Computed values

[PBEsol] Au3 Cu1 (Pm-3m), -3% uniaxial strain along [111]: cell volume per atom = 15.6 A^3/atom; vs measured: unstrained Au3 Cu1 (Pm-3m): volume 15.58 Å³/atom (diffraction)
[PBEsol] Pb4Ge3Si3 (Imm2): cell volume per atom = 28.4 A^3/atom
[rev-vdW-DF2] Ti2CdC MAX phase: cell volume per atom = 14.8 A^3/atom
[r2SCAN] As5 In6 P1 (P-4m2): cell volume per atom = 28.0 A^3/atom
[HISS] Br1 F2 Rb1 (R-3m), -2.25% biaxial strain in the (0001) plane: cell volume per atom = 26.8 A^3/atom
[PBEsol] BeCu2SiS4 (I-42m), +1% biaxial strain in the (100) plane: cell volume per atom = 16.4 A^3/atom
[PBEsol] Ag1 Au3 Pd6 Sb2 (Cm): cell volume per atom = 16.4 A^3/atom
[HSE06] Cu2HfP2 (P-3m1), at 2 GPa: cell volume per atom = 15.2 A^3/atom
[PBEsol] Li1 Ru1 Sb1 Zr1 (F-43m): cell volume per atom = 16.2 A^3/atom
[HSE12s] Al2 Fe7 (P-3m1), +1.2% biaxial strain in the (0001) plane: cell volume per atom = 13.6 A^3/atom
[PBEsol] Hf6NiAl2 (P-62m): cell volume per atom = 19.0 A^3/atom
[HSE06] LaIrZn (P-6m2), +1.6% uniaxial strain along [1-100]: cell volume per atom = 22.0 A^3/atom
[rev-vdW-DF2] Pt3Cd (P4/mmm): cell volume per atom = 16.2 A^3/atom
[PBEsol] Al2 B3 N5 (Imm2): cell volume per atom = 7.6 A^3/atom
[LDA] cubic CdTe: cell volume per atom = 33.1 A^3/atom; vs measured: volume 34.01 Å³/atom (diffraction)
[r2SCAN] Be1 Mg3 Se4 (P-43m): cell volume per atom = 23.7 A^3/atom
[r2SCAN] Ca1 Cd1 H1 P1 (P6_3mc): cell volume per atom = 19.0 A^3/atom
[MS-B86bl] Ag1 Sc1 Se2 (R3m), +1.5% uniaxial strain along [0001]: cell volume per atom = 24.3 A^3/atom
[PBEsol] ordered Sr0.5Ca0.5O (P4/mmm): cell volume per atom = 15.3 A^3/atom
[HISS+SOC] Ga1 K2 O4 Y1 (P2/m): cell volume per atom = 13.9 A^3/atom
[PBEsol] Ir2Cu2Pd (R-3m): cell volume per atom = 13.3 A^3/atom
[r2SCAN] γ''-NbNi3 (I4/mmm), +1% uniaxial strain along [001]: cell volume per atom = 12.1 A^3/atom; vs measured: unstrained NbNi3 (I4/mmm): volume 12.14 Å³/atom (diffraction)
[SG4] Cd3 Hg2 S4 Se1 (R3m): cell volume per atom = 25.7 A^3/atom
[MS1] In6PN4Sb (P3m1): cell volume per atom = 19.9 A^3/atom
[SevenNet-0 (machine-learned potential)] Ba2Mg3O5 (Immm): cell volume per atom = 14.8 A^3/atom
[HSE06] F6 Ge1 Sr1 (Fm-3m): cell volume per atom = 18.7 A^3/atom
[r2SCAN] Mo1 Ni1 Ti2 (Fm-3m): cell volume per atom = 14.4 A^3/atom
[r2SCAN] O6 Pb1 V2 (C2/m): cell volume per atom = 15.3 A^3/atom
[r2SCAN] C3 N2 Nb6 (C2/m): cell volume per atom = 12.0 A^3/atom
[PET-OMAD-S (machine-learned potential)] Heusler ZrCu2In, at 4 GPa: cell volume per atom = 15.5 A^3/atom; vs measured: ZrCu2In (Fm-3m) at ambient pressure: volume 16.15 Å³/atom (diffraction)
[PET-OMAD-S (machine-learned potential)] Sc4AsS3 (I4/mmm): cell volume per atom = 17.8 A^3/atom
[PBEsol] alpha-SnS, -3.6% biaxial strain in the (010) plane (remark: doubtful: it relaxed to a cell whose proportions differ from the given one's by over 8%): cell volume per atom = 22.3 A^3/atom; vs measured: unstrained SnS (Pnma): volume 24.19 Å³/atom (diffraction)